Calculations on SiGe in C2, No. 5 with r2SCAN meta-GGA yield a mean atomic volume of 21.4 Å3/atom.
With MACE-MPA-0 (machine-learned potential), we obtain for Fe4Co3 in R-3m, No. 166 a mean atomic volume of 11.7 Å3/atom.
Calculations on K4Ag2Au2SeS3 in Imm2 with MACE-MPA-0 (machine-learned potential) yield a mean atomic volume of 26.9 Å3/atom.
Calculations on ScAlN2 in P-4m2, No. 115 with DFT-LDA yield a mean atomic volume of 12.0 Å3/atom.
With r2SCAN meta-GGA, we obtain for Hf2ZrPd4Si4 in Immm, No. 71 a mean atomic volume of 15.9 Å3/atom.
Calculations on Ce3YRh4P4 in C2, No. 5 with HSE06 hybrid DFT yield a mean atomic volume of 18.5 Å3/atom.
With DFT (PBEsol), we obtain for La2YGa3N6 in C2 a mean atomic volume of 14.5 Å3/atom.
Calculations on BaSrAl4S4Se4 in C222, No. 21 with r2SCAN meta-GGA yield a mean atomic volume of 26.5 Å3/atom.
Calculations on ScSbSe2S in Pm, No. 6 with HSE06+D3 yield a mean atomic volume of 25.6 Å3/atom.
With vdW-DF-C09, we obtain for NiPtBi2 in P-3m1 a mean atomic volume of 21.2 Å3/atom.
Calculations on rhombohedral WS2 with rev-vdW-DF2 yield a mean atomic volume of 18.0 Å3/atom. In experiments on it, the volume is 17.74 Å³/atom (diffraction).
Calculations on RhBi2 in P-1, No. 2 with DFT (PBEsol) yield a mean atomic volume of 24.9 Å3/atom. Experiment gives RhBi2 (P21/c) a volume of 24.14 Å³/atom (diffraction).
Calculations on ZrAu in P4/mmm, No. 123 with MACE-MPA-0 (machine-learned potential) yield a mean atomic volume of 19.8 Å3/atom.
Calculations on SrAg2Te2 in P-3m1, No. 164 with r²SCAN+rVV10 yield a mean atomic volume of 28.8 Å3/atom.
With HSE06+D3(BJ), we obtain for Ti2NbTe6 in C2/m, No. 12 a mean atomic volume of 25.0 Å3/atom.
With TM, we obtain for Mg3Si2 in P4/mbm, No. 127 a mean atomic volume of 18.5 Å3/atom.